PET-OMat-S (machine-learned potential) run on tetragonal NRuW (space group P4/nmm), -2.4% uniaxial strain along [100] finished: volume = 11.5 Å³ per atom
GGA-PBE run on trigonal ordered Mg₀.₅Zn₀.₅Te (space group P3m1), +2% biaxial strain in the (0001) plane finished: volume = 32.9 Å³ per atom
vdW-DF-cx run on trigonal S (space group P3₁21) finished: volume = 23.4 Å³ per atom [expt.: S (Fddd): volume 25.78 Å³/atom (diffraction)]
SevenNet-0 (machine-learned potential) run on monoclinic CrNaS₄Te (space group P2/m), -3% uniaxial strain along [010] finished: volume = 23.3 Å³ per atom
DFT-LDA run on TaMnNiAl (space group F-43m) finished: volume = 12.6 Å³ per atom
MACE-MPA-0 (machine-learned potential) run on Sr2MgOsO6 (space group Fm-3m) finished: volume = 12.7 Å³ per atom
GGA-PBEsol run on rhombohedral ordered Si₀.₅Ge₀.₅ (space group R3m) finished: volume = 21.3 Å³ per atom
GGA-PBEsol run on NiAs-type MoN (space group P6₃/mmc), -1% biaxial strain in the (0001) plane finished: volume = 9.7 Å³ per atom [expt.: unstrained MoN (P63mc): volume 10.01 Å³/atom (diffraction)]
SevenNet-l3i5 (machine-learned potential) run on monoclinic Co₂NiRuSi₈ (space group P2/m) finished: volume = 13.5 Å³ per atom
PET-OMAD-S+D3(BJ) (machine-learned potential) run on rhombohedral ordered AlAs₀.₇₅Sb₀.₂₅ (space group R3m), +2.4% biaxial strain in the (10-10) plane finished: volume = 24.3 Å³ per atom
GGA-PBE run on orthorhombic O₂V (space group Pmc2₁), +3% biaxial strain in the (001) plane (remark: not the ground state) finished: volume = 11.2 Å³ per atom [expt.: unstrained O2V (P21/c): volume 9.84 Å³/atom (diffraction)]
PET-OMAD-S (machine-learned potential) run on LaIn2N3 (space group P-3m1), P-3m1 order with 33% unlike pairs finished: volume = 14.2 Å³ per atom
SevenNet-l3i5 (machine-learned potential) run on rhombohedral ordered CdS₀.₅Se₀.₅ (space group R3m), R3m order with 50% unlike pairs finished: volume = 28.0 Å³ per atom
r²SCAN run on Hf2Nb5N7 (space group C2/m) finished: volume = 11.0 Å³ per atom
SevenNet-l3i5 (machine-learned potential) run on tetragonal O₆Pb₂RuZr (space group P4mm), at 7.5 GPa finished: volume = 13.2 Å³ per atom
DFT-LDA run on Sb4SeTe5 (space group P1), -0.5% biaxial strain in the (010) plane finished: volume = 30.2 Å³ per atom
PET-OMat-S (machine-learned potential) run on In2PAs (space group R-3m) finished: volume = 22.5 Å³ per atom
DFT-LDA run on InGaO3 (space group R3c) finished: volume = 10.9 Å³ per atom [expt.: InGaO3 (P63/mmc): volume 11.42 Å³/atom (diffraction)]
MACE-MPA-0 (machine-learned potential) run on ZnIn5 (space group R32), -0.5% biaxial strain in the (0001) plane finished: volume = 25.4 Å³ per atom
CHGNet 0.3.0 (machine-learned potential) run on monoclinic O₃SiZn (space group C2/m), -1.6% biaxial strain in the (010) plane finished: volume = 9.6 Å³ per atom [expt.: unstrained O3SiZn (C2/c): volume 11.05 Å³/atom (diffraction)]
GGA-PBEsol run on cubic CdCuLaPt (space group F4̄3m) finished: volume = 20.1 Å³ per atom
rSCAN run on monoclinic ordered Ge₀.₅SiSn₀.₅C (space group Cm) finished: volume = 15.2 Å³ per atom
PET-OMat-S (machine-learned potential) run on HfTiNbN3 (space group P3m1) finished: volume = 10.8 Å³ per atom
PET-OMat-S (machine-learned potential) run on trigonal CdPbS₂ (space group P3m1), at 3 GPa finished: volume = 28.8 Å³ per atom
DFT-LDA run on orthorhombic CoIrNiTa (space group Pmmm) finished: volume = 12.5 Å³ per atom
PET-OMat-S+D3(BJ) (machine-learned potential) run on trigonal MgO₆Zn₅ (space group P3m1) finished: volume = 12.1 Å³ per atom
DFT-LDA run on hexagonal Fe₃Mn (space group P6̄m2) finished: volume = 9.7 Å³ per atom
PET-OMat-S (machine-learned potential) run on In2GaAlAs4 (space group P3m1) finished: volume = 26.6 Å³ per atom
GGA-PBEsol run on monoclinic AlAu₂LaO₄ (space group C2/m), at 10 GPa finished: volume = 13.6 Å³ per atom
GGA-PBE run on Ta9Mn2Os4 (space group Cmm2) finished: volume = 16.3 Å³ per atom
GGA-PBEsol run on CsCl-type RuTi, +3% uniaxial strain along [001] finished: volume = 14.3 Å³ per atom [expt.: unstrained RuTi (Pm-3m): volume 14.42 Å³/atom (diffraction)]
CHGNet 0.3.0+D3(BJ) (machine-learned potential) run on orthorhombic Mg₂O₃Zn (space group Immm), +4.5% biaxial strain in the (001) plane finished: volume = 10.1 Å³ per atom